Computed values

Calculations on C2N2Te2 [P212121] with rev-vdW-DF2 yield a conduction-band effective mass of 1.68 mₑ.

Calculations on C₅₆H₆₂Si₂ [P-1, #2] with r2SCAN+D3(BJ) (remark: doubtful: it includes the strain energy of another functional's geometry) yield a heat of formation of -0.1 eV atom⁻¹.

With PBEsol, we obtain for ClCuLaO₇Ta₂ [P4/mmm, #123] a DOS within ~0.4 eV of EF of 0.167 states/eV per atom, a spin polarisation in the vicinity of the Fermi level of 3.39 % and a maximum local spin moment of 0.324 μB. As measured, ClCuLaO7Ta2 (phase not stated) has an ordered moment of 0.69 μB (for Cu, neutron diffraction).

Calculations on TaRu₂Al₅ intermetallic [I4/mmm, #139] (external pressure of 6 GPa) with r2SCAN yield a V/N of 14 Å³ per atom.

With HSE06, we obtain for O₂Sc₂Se [Immm, #71] a calculated bandgap of 3.2 eV.

With LDA, we obtain for ilmenite-type O₃SnZn [R-3, #148] a calculated minimum direct energy gap of 1.478 eV. Experimentally, O3SnZn (R-3) has an optical gap of 3.7 eV (at an unstated temperature, by optical absorption).

Calculations on Ir₂NP₃ [P2₁, #4] with SG4 yield a heat of formation of -0.4 eV atom⁻¹.

With MS2, we obtain for Ba2SrSn2O7 [I4/mmm] (remark: doubtful: it includes the strain energy of another functional's geometry) a heat of formation of -2.5 eV atom⁻¹.

Calculations on L21 Au₂InMn with r2SCAN yield a compression modulus of 113 GPa.

With BEEF-vdW, we obtain for AsC₂Mn₄Ni [P-6m2, #187] a V/N of 11 Å³ per atom.

With PET-OMat-S (machine-learned potential), we obtain for MoNi4 [I4/m] a V/N of 12 Å³ per atom. When it is measured, the volume is 11.66 Å³/atom (diffraction).

Calculations on PbZn₂O₃ (lead zinc oxide) [Immm, #71] (external pressure of 5 GPa) with PBEsol yield a V/N of 12 Å³ per atom.

With r2SCAN+rVV10, we obtain for KAlHf2O6 [Amm2] a hole eff. mass (directional harmonic avg.) of 1.884 mₑ.

Calculations on Mn₂Pt₃ intermetallic [I4/mmm, #139] with r2SCAN (remark: not the ground state) yield a heat of formation of -0.6 eV atom⁻¹.

With vdW-DF-cx, we obtain for TiIr₂Al₅ intermetallic [I4/mmm, #139] a DOS within ~0.2 eV of EF of 0.423 states/eV per atom.

Calculations on ordered Ba₀.₈Ca₀.₂Te [R-3m, #166] with PET-OMat-S (machine-learned potential) yield a V/N of 42 Å³ per atom.

Calculations on ordered K₀.₅Li₀.₅NbO₃ [Amm2, #38] with HSE06 yield a calculated minimum direct energy gap of 4.301 eV.

Calculations on YPd₄Cu₂Cd intermetallic [R-3m, #166] with r2SCAN yield a calculated bandgap of 0.0 eV.

With r2SCAN, we obtain for γ-Cu₃Sn [Fm-3m, #225] (external pressure of 12 GPa) a DOS within ~0.2 eV of EF of 0.188 states/eV per atom and an average Fermi velocity of 13.45 10⁵ m/s.

Calculations on CoPt3 [Pm-3m] (+2% biaxial strain in the (110) plane) with AM05 yield a V/N of 14 Å³ per atom. Experimentally, unstrained CoPt3 (Pm-3m) has a volume of 14.06 Å³/atom (diffraction).

Calculations on SrMnAlIn2 [P4/mmm] with PET-OMat-S (machine-learned potential) (remark: not the ground state) yield a V/N of 24 Å³ per atom.

Calculations on Ti₂NbCo₆Ni₃ intermetallic [R3m, #160] with PBEsol yield a V/N of 11 Å³ per atom.

Calculations on tungsten bronze K₂LaNb₅O₁₅ (under biaxial strain of -2.4% in the (001) plane) with r2SCAN yield a relative change in the (001) interplanar spacing of 0.975 %.

With PBEsol, we obtain for BaZn₂ intermetallic [Imma, #74] a compression modulus of 34 GPa.

Calculations on LiCrSe₂ (lithium chromium selenide) [R-3m, #166] with PBEsol yield a lowest Γ-point phonon frequency excluding acoustic modes (imaginary reported as negative) of 145.6 cm-1.

Calculations on CaP₂S₄ [I4/m, #87] with PET-MAD-S 1.6 (machine-learned potential) yield a V/N of 23 Å³ per atom.

Calculations on ScSb5Te9 [P3m1] with r2SCAN+D3(BJ) yield a hole eff. mass (directional harmonic avg.) of 0.149 mₑ, a shear modulus (VRH average) of 19.85 GPa, a Hill Young's modulus EH of 49.05 GPa, a C11 of 75.14 GPa and a C12 of 20.07 GPa.

With PET-OMat-S (machine-learned potential), we obtain for ZrFeCo₄ intermetallic [F-43m, #216] a polycrystalline P-wave velocity of 5.153 km/s, a S-wave velocity of the polycrystalline material of 2.417 km/s and a ΘD (elastic) of 345.4 K.

With MACE-MPA-0 (machine-learned potential), we obtain for Mg₄CdSnS₆ (magnesium cadmium tin sulfide) [P2/m, #10] a lowest Γ-point phonon frequency excluding acoustic modes (imaginary reported as negative) of 54.10 cm-1.

Calculations on CSe₂ [P4₂/mnm, #136] with HSE06+D3(BJ) yield a heat of formation of 0.8 eV atom⁻¹.

With r2SCAN, we obtain for Al₃AsGa₃N₃P₂ [P1, #1] (remark: doubtful: the gap is so narrow that the bands may be crossed or inverted) a calculated bandgap of 0.1 eV.

With PBEsol, we obtain for Ti₄TaCrGe₄ (titanium tantalum chromium germanide) [P3m1, #156] a DOS within ~0.2 eV of EF of 0.731 states/eV per atom, a spin polarisation in the vicinity of the Fermi level of -4.67 % and a maximum local spin moment of 1.817 μB.